{"compound": "cesium iridium oxide (CsIrO4)", "space_group": "C2/c", "method": "r2SCAN", "average volume per atom [Å³ per atom]": 21}
{"compound": "L12 TiIr3", "space_group": "Pm-3m", "method": "r2SCAN", "average volume per atom [Å³ per atom]": 14, "lab value": "volume = 14.21 Å³/atom (diffraction)"}
{"compound": "Rb-Tl-Sn compound Rb3TlSn4", "space_group": "Ama2", "method": "PBE", "average volume per atom [Å³ per atom]": 45}
{"compound": "O8SbSn2Tl", "space_group": "Immm", "method": "r²SCAN+rVV10", "average volume per atom [Å³ per atom]": 12}
{"compound": "vanadium technetium fluoride (V3Tc2F14)", "space_group": "P-1", "method": "r²SCAN+U", "average volume per atom [Å³ per atom]": 13}
{"compound": "barium aluminum silicide (BaAl2Si4)", "space_group": "I4/mmm", "method": "r2SCAN", "average volume per atom [Å³ per atom]": 23}
{"compound": "potassium iron iridium oxide (KFeIr2O8)", "space_group": "P2/c", "method": "r²SCAN+U", "average volume per atom [Å³ per atom]": 13}
{"compound": "Cl2HoO2Sc", "space_group": "P2_1/m", "method": "r²SCAN+rVV10", "average volume per atom [Å³ per atom]": 16}